Simulation summary

FeSi-type AlPt, +2.4% [111] uniaxial strain by HSE06 -> near-Fermi-level density of states (DOS, window half-width ≈ 0.2 eV) 0.157 states/eV per atom, strain energy 5.497 meV atom⁻¹, σ_uniaxial (tensile > 0) 5.093 GPa
ZnTe (space group P3m1) by PBEsol (remark: without LO-TO splitting) -> highest Γ-point phonon frequency 203 1/cm; vs experiment: ZnTe (zinc blende, F-43m): highest zone-centre phonon = 177 cm⁻¹ (single crystal, 300 K, off-resonance Raman)
AlCoIrTi (space group F4̄3m) by SevenNet-l3i5 (machine-learned potential) -> lowest optical phonon frequency at Γ (imaginary shown as negative) 103.8 1/cm
ScTa2Ru3 (space group P4/mmm) by r²SCAN -> computed energy band gap 0.00 eV
AuNb₂B₂ (space group Cmmm) by PET-OMAD-S (machine-learned potential) -> E_f -0.61 eV atom⁻¹
YAcRb₂Te₂S₂ (space group P2/m) by r²SCAN+SOC -> E_f -1.90 eV atom⁻¹
BaPbLu4O8 (space group Amm2), +3% biaxial strain in the (001) plane by DD-PBE0+SOC -> computed minimum direct band gap 4.422 eV
GaCu₃Ti₂ (space group P4/mmm) by HSE06 (remark: doubtful) -> near-Fermi-level density of states (DOS, window half-width ≈ 0.2 eV) 0.366 states/eV per atom
Cs2CaMnBr6 (space group P-3m1) by PBEsol -> K_0 11 GPa
Ni₂W (space group Immm), -2% (001) biaxial strain by HSE06 (remark: without LO-TO splitting) -> highest Γ-point phonon frequency 292 1/cm
Heusler Co₂MnSb (space group Fm3̄m) by optB86b-vdW -> lowest optical phonon frequency at Γ (imaginary shown as negative) 193.6 1/cm
Cd₃MgS₄ (space group P4̄m2) by r²SCAN -> atomic volume 24.7 Å^3/atom
tetragonal TiPbO₃, -2.4% [100] uniaxial strain by AM05 -> atomic volume 12.9 Å^3/atom; vs experiment: unstrained TiPbO3 (P4mm): volume = 12.63 Å³/atom (diffraction)
AcSr₂NaTe₃Se (space group Pm) by LDA -> atomic volume 33.1 Å^3/atom
Cd₂SiS₄ (space group I4̄2m), +1% [100] uniaxial strain by PBEsol (remark: without LO-TO splitting) -> highest Γ-point phonon frequency 525 1/cm
SnCd₃S₄ (space group P4/mmm) by vdW-DF3-opt1 -> near-Fermi-level density of states (DOS, window half-width ≈ 0.2 eV) 0.139 states/eV per atom
GaY₅N₆ (space group P2/m) by r²SCAN -> E_f -1.58 eV atom⁻¹
Ga₂NP (space group P3m1), +2.4% (101̄0) biaxial strain by PBEsol (remark: doubtful: the average over energy may be far from the value at the Fermi level itself, and can even change the other way) -> near-Fermi-level density of states (DOS, window half-width ≈ 0.2 eV) 0.084 states/eV per atom
AlTiO₃ (space group R3̄) by r²SCAN+rVV10 -> atomic volume 9.5 Å^3/atom
Pt7Ni2 (space group P-31m), at 2.5 GPa by r²SCAN -> lowest optical phonon frequency at Γ (imaginary shown as negative) 64.48 1/cm
MnTe (space group P4₂/mnm) by r²SCAN (remark: not the ground state) -> atomic volume 33.9 Å^3/atom; vs experiment: MnTe (P63/mmc): volume = 25.70 Å³/atom (300 K, diffraction)
Al₃CoSc₃Ge₂ (space group P6̄2m) by SevenNet-l3i5 (machine-learned potential) -> E_f -0.75 eV atom⁻¹
AuCaAs (space group P6̄m2) by HSE06 -> c13 21.92 GPa, c33 91.75 GPa, c44 17.92 GPa, Voigt-Reuss-Hill Poisson ratio ν_VRH 0.320, longitudinal sound speed in the polycrystalline material 3.664 km/s, polycrystalline shear wave velocity 1.887 km/s
CdMnTe2 (space group Pmm2) by r²SCAN (remark: not the ground state) -> hole effective mass (harmonic mean over directions) 0.232 m₀, max. atomic spin moment m_s 4.606 Bohr magnetons